Computed values

With r2SCAN, we obtain for Mg3Zn2CdO6 in #6 (-1.6% [010] uniaxial strain) a lattice constant a of 5.723 Å, a lattice constant b of 3.223 Å, a lattice constant c of 8.109 Å, a density of 4.576 g/cm³, a mean distance to the nearest neighbour of 1.982 Å and a shortest distance from Mg to its first shell of neighbours of 1.945 Å.
Calculations on Ca2AsCl in #156 ((0001) plane strained biaxially by +1.5%) with PBEsol yield a lattice constant a of 4.377 Å, a lattice constant c of 7.154 Å, a density of 2.665 g/cm³, a mean distance to the nearest neighbour of 2.818 Å, a shortest distance from As to its first shell of neighbours of 2.845 Å and a longest distance from As to its first shell of neighbours of 2.962 Å.
With PBE, we obtain for NbMn3Ag2C in #227 a lattice constant a of 11.76 Å.
With PBE, we obtain for Zn2CdO3 in #36 ((001) plane strained biaxially by +2%) a lattice constant a of 10.44 Å, a lattice constant b of 6.020 Å, a lattice constant c of 5.298 Å, a density of 5.809 g/cm³, a mean distance to the nearest neighbour of 2.048 Å and a shortest distance from O to its first shell of neighbours of 2.008 Å.
Calculations on Cd2HgS3 in #156 with PBEsol yield a lattice constant a of 4.133 Å, a lattice constant c of 20.23 Å, a density of 5.789 g/cm³ and a mean distance to the nearest neighbour of 2.527 Å.
Calculations on ordered Hf0.75Ti0.25O2 in #115 with PBE yield a lattice constant a of 3.558 Å, a lattice constant c of 10.48 Å, a density of 8.908 g/cm³, a mean distance to the nearest neighbour of 2.031 Å, a shortest distance from Hf to its first shell of neighbours of 2.038 Å and a longest distance from Hf to its first shell of neighbours of 2.049 Å.
With r2SCAN, we obtain for MoIr in #164 a lattice constant a of 2.746 Å, a lattice constant c of 18.50 Å, a density of 15.84 g/cm³, a mean distance to the nearest neighbour of 2.708 Å and a shortest distance from Ir to another atom of 2.681 Å.
Calculations on Pb2BiNbO6 in Amm2 with PBE yield a lattice constant a of 8.066 Å, a lattice constant b of 6.395 Å, a lattice constant c of 7.022 Å, a density of 7.447 g/cm³, a mean distance to the nearest neighbour of 2.070 Å and a shortest distance from Nb to its first shell of neighbours of 1.828 Å.
When unstrained SnBi2Te4 (trigonal, R-3m) is measured, the density is 7.49 g/cm³ (calculated from lattice parameters). Calculations on SnBi2Te4 in I-4m2 (-1% uniaxial strain along [001]) with PBE yield a lattice constant a of 6.325 Å, a lattice constant c of 12.45 Å, a density of 6.983 g/cm³, a mean distance to the nearest neighbour of 3.127 Å, a shortest distance from Bi to its first shell of neighbours of 3.114 Å and a longest distance from Bi to its first shell of neighbours of 3.163 Å.
With PBEsol, we obtain for Ba2YGaS5 in #36 a lattice constant a of 4.003 Å, a lattice constant b of 17.90 Å, a lattice constant c of 12.77 Å, a density of 4.309 g/cm³, a mean distance to the nearest neighbour of 2.581 Å and a shortest distance from S to its first shell of neighbours of 2.223 Å.
With LDA, we obtain for ordered Mg0.2Zn0.8S in #160 (at 16 GPa) a lattice constant a of 3.605 Å, a lattice constant c of 44.45 Å, a density of 4.443 g/cm³, a mean distance to the nearest neighbour of 2.202 Å, a shortest distance from Mg to its first shell of neighbours of 2.263 Å and a longest distance from Mg to its first shell of neighbours of 2.290 Å.
With r2SCAN, we obtain for Mg2Cu in P6222 (+2% uniaxial strain along [1-100]) a lattice constant a of 5.290 Å, a lattice constant c of 13.43 Å, a density of 3.480 g/cm³, a mean distance to the nearest neighbour of 2.679 Å, a shortest distance from Cu to its first shell of neighbours of 2.593 Å and a longest distance from Cu to its first shell of neighbours of 2.742 Å.
Experiment gives FeGe2 (tetragonal, I4/mcm) at ambient pressure a density of 7.7 g/cm³. With PBEsol, we obtain for FeGe2 in #69 (at 5 GPa) a lattice constant a of 4.837 Å, a lattice constant b of 8.145 Å, a lattice constant c of 8.160 Å, a density of 8.310 g/cm³, a mean distance to the nearest neighbour of 2.466 Å and a shortest distance from Fe to its first shell of neighbours of 2.419 Å.
Calculations on RhAuPb4 in #97 (+0.8% [110] uniaxial strain) with PBEsol yield a lattice constant a of 6.980 Å, a lattice constant c of 5.765 Å, a density of 13.35 g/cm³, a mean distance to the nearest neighbour of 2.955 Å, a shortest distance from Au to its first shell of neighbours of 2.883 Å and a longest distance from Au to its first shell of neighbours of 3.000 Å.
Calculations on MnRh3B2C2 in #187 (+1.2% [0001] uniaxial strain) with LDA yield a lattice constant a of 3.150 Å, a lattice constant c of 8.681 Å, a density of 9.111 g/cm³, a mean distance to the nearest neighbour of 1.965 Å, a shortest distance from C to its first shell of neighbours of 1.545 Å and a longest distance from C to its first shell of neighbours of 1.545 Å.
In experiments on Ba2LaCu3O7 (Pmmm), a = 3.897, b = 3.934, c = 11.791 Å (X-ray powder diffraction, on the paper's own axes). Calculations on La-123 (Ba2LaCu3O7) with r2SCAN yield a lattice constant a of 3.881 Å, a lattice constant b of 3.926 Å, a lattice constant c of 11.76 Å, a density of 6.638 g/cm³, a mean distance to the nearest neighbour of 2.105 Å and a shortest distance from Ba to its first shell of neighbours of 2.771 Å.
When SiP2 (Pbam) is measured, a = 10.08, b = 13.98, c = 3.436 Å (on the paper's own axes). Calculations on o-SiP2 in #55 with r2SCAN+D3(BJ) yield a lattice constant a of 9.841 Å, a lattice constant b of 14.40 Å, a lattice constant c of 3.433 Å, a density of 2.458 g/cm³, a mean distance to the nearest neighbour of 2.241 Å and a shortest distance from P to its first shell of neighbours of 2.233 Å.
Calculations on Li2NbBiO6 in R3 (-2% biaxial strain in the (0001) plane) with PBEsol yield a lattice constant a of 5.239 Å, a lattice constant c of 14.41 Å, a density of 5.990 g/cm³, a mean distance to the nearest neighbour of 1.998 Å, a shortest distance from Nb to its first shell of neighbours of 1.891 Å and a longest distance from Nb to its first shell of neighbours of 2.122 Å.
Calculations on NaSr3BiO6 in R-3c (+2.4% uniaxial strain along [1-100]) with PBE yield a lattice constant a of 10.24 Å, a lattice constant c of 11.85 Å, a density of 5.559 g/cm³, a mean distance to the nearest neighbour of 2.272 Å, a shortest distance from Na to its first shell of neighbours of 2.457 Å and a longest distance from Na to its first shell of neighbours of 2.507 Å.
With PBE, we obtain for Ga5AlAsSb5 in #8 a lattice constant a of 16.13 Å, a lattice constant b of 4.334 Å, a lattice constant c of 10.35 Å, a density of 5.055 g/cm³, a mean distance to the nearest neighbour of 2.629 Å and a β of the conventional cell of 105.9 °.
Calculations on MnFePdNi in #65 (at 1.5 GPa) with LDA yield a lattice constant a of 7.168 Å, a lattice constant b of 10.03 Å, a lattice constant c of 2.530 Å, a density of 10.07 g/cm³, a mean distance to the nearest neighbour of 2.334 Å and a mean distance from the Pd site to its 12 nearest neighbours of 2.580 Å.
With r2SCAN, we obtain for Hf3Nb2N5 in #166 a lattice constant a of 3.157 Å, a lattice constant c of 38.86 Å, a density of 11.75 g/cm³, a mean distance to the nearest neighbour of 2.229 Å, a shortest distance from Nb to its first shell of neighbours of 2.231 Å and a longest distance from Nb to its first shell of neighbours of 2.238 Å.
With PBE+D3(BJ), we obtain for Ti2P2As3I3 in #8 (+3% [010] uniaxial strain) a lattice constant a of 6.880 Å, a lattice constant b of 11.44 Å, a lattice constant c of 6.459 Å, a density of 5.172 g/cm³, a mean distance to the nearest neighbour of 2.445 Å and a shortest distance from As to its first shell of neighbours of 2.247 Å.
Calculations on Ge2Ga2Se5 in #164 with rev-vdW-DF2 yield a lattice constant a of 3.839 Å, a lattice constant c of 15.69 Å, a density of 5.638 g/cm³, a mean distance to the nearest neighbour of 2.655 Å, a shortest distance from Ga to its first shell of neighbours of 2.528 Å and a longest distance from Ga to its first shell of neighbours of 2.852 Å.
With PBE, we obtain for ordered InP0.5As0.5 in #31 (+1% [100] uniaxial strain) a lattice constant a of 4.326 Å, a lattice constant b of 8.584 Å, a lattice constant c of 6.016 Å, a density of 4.987 g/cm³, a mean distance to the nearest neighbour of 2.601 Å and a shortest distance from In to its first shell of neighbours of 2.580 Å.
With PBE, we obtain for InB3P4 in #160 (at 3 GPa) a lattice constant a of 3.148 Å, a lattice constant c of 40.01 Å, a density of 3.935 g/cm³, a mean distance to the nearest neighbour of 2.025 Å and a mean distance from the In site to its first shell of neighbours of 2.673 Å.
With PBEsol, we obtain for In2Al2PBi3 in #25 ((010) plane strained biaxially by -1.2%) a lattice constant a of 4.418 Å, a lattice constant b of 8.999 Å, a lattice constant c of 6.213 Å, a density of 6.329 g/cm³, a mean distance to the nearest neighbour of 2.609 Å and a shortest distance from Bi to its first shell of neighbours of 2.715 Å.
With PBE+D3(BJ), we obtain for CdTe5 in #53 a lattice constant a of 7.889 Å, a lattice constant b of 6.118 Å, a lattice constant c of 7.669 Å, a density of 6.734 g/cm³, a mean distance to the nearest neighbour of 3.009 Å and a shortest distance from Cd to its first shell of neighbours of 3.059 Å.
With PBEsol, we obtain for ordered Sc0.875Al0.125N in #12 (-1.2% [100] uniaxial strain) a lattice constant a of 13.52 Å, a lattice constant b of 3.140 Å, a lattice constant c of 10.35 Å, a density of 4.364 g/cm³, a mean distance to the nearest neighbour of 2.172 Å and a shortest distance from Sc to its first shell of neighbours of 2.177 Å.
Calculations on BeZnO2 in P3m1 with PBE yield a lattice constant a of 2.971 Å, a lattice constant c of 5.013 Å, a density of 4.609 g/cm³, a mean distance to the nearest neighbour of 1.733 Å, a shortest distance from Be to its first shell of neighbours of 1.594 Å and a longest distance from Be to its first shell of neighbours of 1.795 Å.
With PBE+D3(BJ), we obtain for MoSTe in #160 a lattice constant a of 3.328 Å, a lattice constant c of 19.13 Å, a density of 6.942 g/cm³ and a mean distance to the nearest neighbour of 2.516 Å.
When Rb2MnF6 (Fm-3m) is measured, a = 8.528 Å (powder, experimental value quoted from Hoppe and Hofmann) and the density is 3.73 g/cm³ (cubic, K2PtCl6 type, X-ray density). Calculations on cubic Rb2MnF6 with PBEsol yield a lattice constant a of 8.453 Å, a density of 3.737 g/cm³ and a mean distance to the nearest neighbour of 2.080 Å.